Computed values

diamond cubic Sn was studied in PBEsol+D3(BJ) (remark: doubtful), where its electronic density of states near the Fermi level (within about 0.2 eV) equals 0.083 states/eV per atom.
When TlI (Cmcm) is measured, the ionisation energy is 5.6 eV (p-type). Within GGA-PBE, the (110) surface of TlI (Fm-3m) (15.1 Å film) is found to have a VBM depth below vacuum of 5.40 eV.
A (100) film of MgFeF4 (about 10 Å thick ({110} on the underlying tetragonal axes)) was studied in GGA-PBEsol, where its WF equals 5.29 eV.
Experiment gives undoped BaSi2 (Pnma) a band gap of 1.24 eV (diffuse reflectance). Within HSE, a N$_{Si}$ center (site 3 of 3) in orthorhombic BaSi$_2$ (Pnma, no. 62) (sublattice concentration 1/16) is found to have a theoretical max. energy gap near E$_F$ of 1.211 eV and a theoretical electronic gap between occupied and empty levels of 0.000 eV.
Nb2Mo3 (C2/m) was studied in r²SCAN, where its length of lattice vector a equals 13.19 Å, its b lattice parameter equals 4.516 Å, its c-axis lattice parameter equals 2.789 Å, its calculated density equals 9.562 g/cm³, its mean nearest-neighbour distance equals 2.750 Å and its ∠(a, c) of the conventional cell equals 98.18 degrees.
Within GGA-PBE, a neutral Hg-on-Se antisite in HgCdSeTe (R3m) (28-atom cell, from the pure elements) is found to have an E$_{form}$ of 2.52 eV.
Within GGA-PBE, a neutral C vacancy (site 4 of 4) in C4Si (R-3m) (70-atom cell) (remark: doubtful: the moment doesn't fit the electron count, so bands are partly filled on this k-mesh) is found to have a net magnetic moment of the simulation cell (spin only) of 2.444 μB and a largest on-site spin moment of 0.321 μB.
A Sb$_{Te}$ center (4-fold site) in a sheet of LaTe$_3$ (sublattice concentration 1/24) was studied in PET-OMat-S (machine-learned potential) (remark: doubtful: a label or description may not fit the structure that was computed), where its substitutional energy equals 0.26 eV.
Hf$_2$LaKO$_6$ (I$\bar{4}$2m, no. 121) was studied in HSE06@PBE (remark: doubtful), where its theoretical max. energy gap near E$_F$ equals 6.012 eV and its theoretical electronic gap between occupied and empty levels equals 6.012 eV.
Within GGA-PBE, a Te$_{W}^{0}$ center in MoWSe$_2$Te$_2$ (P$\bar{6}$m2, no. 187) (relative to the pure elements, supercell of 24 atoms) (remark: doubtful: it includes the strain energy of another functional's geometry) is found to have an E$_{form}$ of 4.43 eV.
Within MACE-MPA-0 (machine-learned potential), a Va$_{In}^{0}$ center (6-fold site) in In$_5$CuO$_8$ (F$\bar{4}$3m, no. 216) (relative to the pure elements, supercell of 28 atoms) is found to have an E$_{form}$ of 3.61 eV.
As measured, MoMgO4 (C2/m) has a formation enthalpy of -1400 kJ/mol (298 K, Kubaschewski's thermochemical tables). MoMgO$_4$ (Cmcm, no. 63) was studied in GGA-PBEsol, where its formation energy from the elements equals -2.37 eV per atom.
A Sb$_{Nb}$ center in WNbS$_4$ (P$\bar{6}$m2, no. 187) (sublattice concentration 1/4) was studied in LDA (remark: doubtful: it includes the strain energy of another functional's geometry), where its substitutional energy equals 4.88 eV.
ordered ZrSi$_{0.5}$Ge$_{0.5}$(010) (Pmn2$_1$, no. 31) (21.0 Å slab) was studied in optB88-vdW, where its WF equals 3.01 eV.
A Sb$_{Cd}$ center in a sheet of CdCl$_2$ (Sb doping level: 14.3%) was studied in HSE06@PBE, where its EA equals 3.58 eV.
Within r²SCAN, a Ti$_{Zr}^{0}$ center (4-fold site) in ordered Zr$_{0.75}$Ti$_{0.25}$O$_2$ (I$\bar{4}$2m, no. 121) (relative to the pure elements, supercell of 24 atoms) (remark: doubtful: it includes the strain energy of another functional's geometry) is found to have an E$_{form}$ of 1.53 eV.